| Compound | Symmetry | Theory | Atomic volume [Å³ per atom] | measured |
|---|---|---|---|---|
| tin telluride (SnTe) | P63/mmc, #194 | DFT-LDA | 37.7 | SnTe (Fm-3m): volume = 31.45 Å³/atom (diffraction) |